GLLB-SC run on Pb1 Se1 Te1 Zn1, 2D sheet finished: theoretical energy band gap = 2.30 eV
DFT-PBEsol run on NiAs-type barium monoxide in P6_3/mmc finished: GH = 29.93 GPa, VRH-averaged elastic modulus E = 79.38 GPa, elastic stiffness constant C11 = 115.0 GPa, elastic stiffness constant C12 = 67.21 GPa, elastic stiffness constant C13 = 37.85 GPa, elastic stiffness constant C33 = 171.8 GPa; vs experimental value: BaO (Fm-3m): shear modulus = 35.4 GPa
DFT-PBEsol run on ordered MgAgAs0.5P0.5 in P4mm, periodic 1/1 multilayer finished: ΔHf = -0.30 eV atom⁻¹
DFT-r2SCAN run on Bi2 Ni1 Sn1 in P3m1 finished: ρ = 7.990 g/cc, average nearest-neighbour interatomic distance = 2.653 Å, cell parameter a = 4.272 Å, cell length c = 7.829 Å, average distance between each Bi atom and its closest neighbour = 2.566 Å
DFT (LDA) run on B1 C1 Cr4 in P4/nbm, periodic 1/1 multilayer finished: near-Fermi-level density of states (DOS, window half-width ≈ 0.4 eV) = 0.868 states/eV per atom
SevenNet-l3i5 (machine-learned potential) run on Co2 P2 Ti1 in P-3m1 finished: B0 = 187 GPa
PET-OMat-S (machine-learned potential) run on β-divanadium nitride finished: ΔHf = -1.01 eV atom⁻¹; vs experimental value: formation enthalpy = -264.5 kJ/mol, or -0.9138 eV/atom (298 K)
DFT-HSE06 run on ζ′-Au5Sn finished: volume per atom = 18.4 Å³ per atom; vs experimental value: volume = 17.88 Å³/atom (diffraction)
PET-OMat-S (machine-learned potential) run on NbGa in I41/amd finished: elastic stiffness constant C44 = 57.65 GPa, Voigt-Reuss-Hill Poisson ratio ν_VRH = 0.280, isotropic aggregate VP = 5.625 km s⁻¹, transverse wave speed cT in a polycrystalline solid = 3.109 km s⁻¹, Debye temperature from elastic constants = 402.2 K
DFT-r2SCAN run on Ba1 Co1 Ge1 Sr1 in Pm, periodic 1/1 multilayer finished: mean interatomic distance between strontium and its 6 nearest neighbouring atoms = 3.178 Å, mean interatomic distance between barium and its 6 nearest neighbouring atoms = 3.282 Å
DFT-PBEsol run on V3 W1 Zr2 in R-3m finished: near-Fermi-level density of states (DOS, window half-width ≈ 0.4 eV) = 1.395 states/eV per atom, GH = 37.28 GPa, VRH-averaged elastic modulus E = 104.2 GPa, elastic stiffness constant C11 = 211.0 GPa, elastic stiffness constant C12 = 135.2 GPa, elastic stiffness constant C13 = 153.5 GPa
DFT-r2SCAN run on Ag1 Nb5 in Cmmm finished: near-Fermi-level density of states (DOS, window half-width ≈ 0.4 eV) = 0.934 states/eV per atom
SCAN run on As1 Co2 P1 Ti1 in P3m1, periodic 1/1 multilayer (remark: doubtful: the average over energy may be far from the value at the Fermi level itself, and can even change the other way) finished: near-Fermi-level density of states (DOS, window half-width ≈ 0.4 eV) = 0.733 states/eV per atom
DFT (LDA) run on InGa2As2Sb in Imm2 finished: theoretical energy band gap = 0.00 eV
PBEsol+DMFT run on C1 Hf1 Nb1 S1 in P-6m2 finished: maximum dynamically screened moment of a d shell in the paramagnetic state = 0.092 μB, max. d-shell μ_inst = 1.682 μB, quasiparticle mass enhancement factor m*/mb = 1.064
mBJ run on As1 B2 P1 in P-4m2, periodic 1/1 multilayer finished: harmonic mean of the directional hole effective masses = 0.291 m_0, median optical transition energy = 6.486 eV
MACE-MPA-0 (machine-learned potential) run on As1 Cu3 S2 Se2 in Cmm2, periodic 1/1 multilayer finished: volume per atom = 20.4 Å³ per atom
r2SCAN-L run on Fe1 Mn1 Ni2 in Pmmm, periodic 3/3 multilayer finished: near-Fermi-level density of states (DOS, window half-width ≈ 0.4 eV) = 0.939 states/eV per atom, spin polarisation of the electronic states near the Fermi level = -4.48 %, maximum spin magnetic moment on a single atom = 3.161 μB
DFT-r2SCAN run on Fe1 Ni1 Rh2 Zr8 in P422, periodic 1/1 multilayer finished: volume per atom = 19.2 Å³ per atom
PET-OMat-S (machine-learned potential) run on Bi1 Cd2 In2 Sb1 Se2 in Pm, periodic 2/2 multilayer finished: volume per atom = 34.4 Å³ per atom
MS-PBEl run on Hf2RuRh in P4/mmm, 1 + 1 superlattice finished: near-Fermi-level density of states (DOS, window half-width ≈ 0.4 eV) = 0.667 states/eV per atom
mBEEF run on Ni2 Pt2 Ti1 in P2/m, periodic 1/1 multilayer finished: near-Fermi-level density of states (DOS, window half-width ≈ 0.4 eV) = 0.782 states/eV per atom, spin polarisation of the electronic states near the Fermi level = -28.17 %, maximum spin magnetic moment on a single atom = 1.082 μB
mBEEF run on Mn1 Ta2 W1 in P4/mmm (remark: doubtful: it includes the strain energy of another functional's geometry) finished: ΔHf = -0.06 eV atom⁻¹
r2SCAN+rVV10 run on Ni1 Rh1 Y2 in Pmma, periodic 1/1 multilayer finished: near-Fermi-level density of states (DOS, window half-width ≈ 0.4 eV) = 0.498 states/eV per atom